Calculated properties

Cd₂SSe (Pmn2₁, #31) by Stillinger-Weber (force field) → cell volume per atom 26.2 Å³ per atom
scandium barium bismuth oxide ScBa₂BiO₆ (P4/mmm, #123) by MACE-MPA-0 (machine-learned potential) → cell volume per atom 15.5 Å³ per atom
cubic PbTiO3 (Pm-3m) by PET-MAD-S 1.6 (machine-learned potential) → G_VRH 96.76 GPa, polycrystalline Young's modulus (Hill) 245.3 GPa, C11 294.5 GPa, C12 116.7 GPa, C44 102.4 GPa; vs experiment: C11 234 GPa (cubic paraelectric, 783 K), C44 62 GPa (cubic paraelectric, 783 K); PbTiO3 (P4mm): Young's modulus 81 GPa (298 K)
In3B5As8 (Pm) by PBE+D3(BJ) (remark: doubtful: it includes the strain energy of another functional's geometry) → E_f 0.29 eV/atom
strontium cadmium iridium oxide Sr₃CdIrO₆ (R3̄c, #167) by DFT-PBE (remark: doubtful) → electronic DOS in a window of about ±0.4 eV centered on the Fermi energy 0.340 states/eV per atom, spin polarisation in the vicinity of the Fermi level -44.78 %
aluminum tin oxide Al₂SnO₅ (Cmcm, #63) by DFT-PBEsol → electron band mass 0.38 m_e
CaCu5-type Co₅La, +1% biaxial strain in the (0001) plane by DFT-PBE → electronic DOS in a window of about ±0.2 eV centered on the Fermi energy 1.706 states/eV per atom, spin polarisation in the vicinity of the Fermi level -81.22 %, maximum spin magnetic moment on a single atom 1.523 μB, ΔE vs. the undeformed cell 1.393 meV atom⁻¹, average in-plane normal stress (+ tensile, − compressive) 1.383 GPa; vs experiment: unstrained Co5La (P6/mmm): ordered moment 1.6 μB (for Co, 293 K, time-of-flight neutron powder diffraction)
YFO (Pm3̄m, #221) by DFT-PBE → cell volume per atom 10.7 Å³ per atom; vs experiment: YFeO3 (Pnma): volume 11.19 Å³/atom (diffraction)
Mg₃SeTe₂ (Imm2, #44) by DFT-r2SCAN (remark: doubtful: it includes the strain energy of another functional's geometry) → E_f -1.18 eV/atom
NaCl-type strontium monosulfide, +1% uniaxial strain along [001] by LAK (remark: doubtful) → electron band mass 0.44 m_e
molybdenum rhenium sulfide MoReS₄, freestanding sheet by DFT (LDA) → electronic DOS in a window of about ±0.2 eV centered on the Fermi energy 0.493 states/eV per atom
palladium nickel silicide PdNi₇Si₈ (Cm, #8), -1% biaxial strain in the (001) plane by MACE-MPA-0 (machine-learned potential) → ΔE vs. the undeformed cell 1.902 meV atom⁻¹, average in-plane normal stress (+ tensile, − compressive) -2.481 GPa